DFT results

| Compound | Symmetry | System | expt. | Functional | Cell volume per atom [Å3/atom] |
|---|---|---|---|---|---|
| GeSi<sub>2</sub>O<sub>6</sub> | C222, #21 | at 8 GPa | - | DFT-PBEsol | 13.7 |
| Z-phase NbCrN | - | - | volume = 11.36 Å³/atom (diffraction) | DFT-PBE | 11.2 |